DFT results

compound  symmetry  case  method  remark  result  expt.
MnP-type PdGe  Pnma  -  PBEsol  -  DOS within ~0.2 eV of EF 0.290 states/eV per atom  -
GeSi3C3Sn  P3m1  Al substituting for Si (next to 1 C), 1 in 12  PBE+D3  doubtful: it includes the strain energy of another functional's geometry  substitution energy E_sub -0.39 eV  -
CSi3  P3m1  (11-20) face, 6.7 Å thick film  PBEsol  -  electron affinity 4.58 eV  -
monoclinic InGaO3  C2/m  -  PBEsol  -  V/N 12.3 Å³/atom  InGaO3 (P63/mmc): volume 11.42 Å³/atom (diffraction)
boron nitride  P-6m2  2D slab, 1L  rev-vdW-DF2  -  effective mass of electrons 0.95 m_0  -
ordered Ge0.1Si0.9  I-4m2  -  GFN1-xTB (tight binding)  -  Hill shear modulus 45.13 GPa; Young's modulus E in the Hill approximation 114.7 GPa; elastic modulus C11 151.0 GPa; elastic modulus C12 37.83 GPa  -
MnSnGe  P4/nmm  (100) face, 6.5 Å thick film  WC  not the ground state  DOS within ~0.2 eV of EF 0.673 states/eV per atom; spin polarization near the Fermi level -20.43 %; largest atomic spin magnetic moment 2.940 μ_B  -
CuAg3Cl4  P-43m  -  PBEsol  -  ΔE_mix vs. F-43m CuCl and F-43m AgCl 1.491 meV atom⁻¹  -
WRuO4  Cmmm  (010) face, 13.7 Å thick film  PBEsol  -  γ_surf 1.16 J/m²  -
Si3Ge3N8  Cc  C substituting for N (site 4 of 8), 1 in 16  PBEsol+D3  doubtful  M_tot per cell 0.500 μ_B; largest atomic spin magnetic moment 0.272 μ_B  -
Co2Ta5NbS12  P321  -  RPBE  doubtful: it includes the strain energy of another functional's geometry  E_f -0.85 eV per atom  -
Zr2Sn2S3Se5  P1  bromine substituting for selenium (site 4 of 5), 1 out of 10  vdW-DF  doubtful: it includes the strain energy of another functional's geometry  substitution energy E_sub -0.61 eV  -
TiMo2  Fmmm  (001) face, 19.7 Å thick film  PBE  doubtful: it includes the strain energy of another functional's geometry  γ_surf 2.55 J/m²  -
VSnS3Se  Cm  -  PBE+D3(BJ)  -  E_f -0.58 eV per atom  -
SnGe  P3m1  -  PBEsol+D3(BJ)  -  DOS within ~0.2 eV of EF 0.132 states/eV per atom  -
corundum-type indium oxide  -  (0001) face, 7.3 Å thick film  HSE06@PBE  -  valence band maximum below the vacuum level 7.90 eV  In2O3 (Ia-3): ionisation energy 8.15 eV
CoPdSi2  P21  (100) face, 13.9 Å thick film  PBE  -  DOS within ~0.2 eV of EF 0.493 states/eV per atom  -
YScInN3  Imm2  -  PET-OMat-S (machine-learned potential)  -  Hill shear modulus 93.79 GPa; Young's modulus E in the Hill approximation 235.7 GPa; νH 0.256; longitudinal wave velocity of the polycrystalline aggregate 6.835 km s⁻¹; vt (polycrystal) 3.913 km s⁻¹; Debye temperature derived from elastic moduli 548.6 K  -
Ta2AgAl5  P4/mmm  Pt substituting for Ag, 1 in 4  r2SCAN  -  DOS within ~0.4 eV of EF 0.428 states/eV per atom  -
ordered AlSe0.5S0.5  R3m  2D slab, 1L  PBEsol+D3  doubtful  valence band maximum below the vacuum level 6.04 eV  -
B19 TiPt  -  (001) face, 14.5 Å thick film  r2SCAN  doubtful: it includes the strain energy of another functional's geometry  γ_surf 1.89 J/m²  -
ordered HfS0.5Se1.5  Pm  2D slab, 2 monolayers  r2SCAN+D3(BJ)  -  cleavage energy Ecl 0.34 J/m²  -
SRO  Pnma  (001) face, 8.3 Å thick film  PBE  -  workfunction 4.62 eV  SrRuO3 (Pnma): work function 4.95 eV
FeTeS  Pmn21  (100) face, 7.2 Å thick film  PBEsol  doubtful  workfunction 4.86 eV  -